DFT results

- rock-salt plutonium monoantimonide: DFT (r2SCAN) mean atomic volume 31.6 A^3/atom; vs measured: volume = 30.15 Å³/atom (diffraction)
- Sc₆AlN₇ (I4/mmm), at 3 GPa: DFT (r2SCAN) mean atomic volume 10.9 A^3/atom
- InSbSSe₂ (P3m1), +1% uniaxial strain along [11-20]: r2SCAN+rVV10 theoretical band-gap energy 0.59 eV
- HgZn₆S₇ (R3m): hybrid DFT (HSE06) theoretical density 4.673 g/cc, mean NN distance 2.358 Å, cell length a 3.876 Å, unit-cell parameter c 66.95 Å, S-site bond length averaged over the 4 nearest neighbours 2.382 Å
- ZnVO₃ (R-3): N12 total magnetic moment per atom 0.20 μB per atom
- Al₃GaSe₆ (Cm): HSEsol theoretical Eg^dir 2.895 eV
- Zr4HfSiN2 (P-6m2): HSE12s theoretical band-gap energy 0.00 eV
- zirconium disulfide (Fd-3m): DFT-PBEsol mean atomic volume 22.7 A^3/atom